Calculated properties

crystal  symmetry  method  result  experiment
cubic zirconium dodecaboride (ZrB12)  Fm-3m  PBE  unit-cell parameter a 7.401 Å  a = 7.408 Å (cubic)
hexagonal SrIn2As2  P63/mmc  AM05  unit-cell parameter a 4.239 Å; cell length c 18.012 Å  a = 4.222, c = 18.11 Å (hexagonal EuIn2P2 type, single crystal, 200 K, single-crystal X-ray diffraction)
monoclinic YCd4O(BO3)3  Cm  r2SCAN+D3  unit-cell parameter a 7.903 Å; cell parameter along the b axis 15.674 Å; cell length c 3.477 Å; crystallographic angle β 99.90 °  -
trigonal titanium(II) bromide (TiBr2)  P-3m1  r2SCAN  unit-cell parameter a 3.830 Å; cell length c 6.534 Å  a = 3.629, c = 6.492 Å (CdI2 type)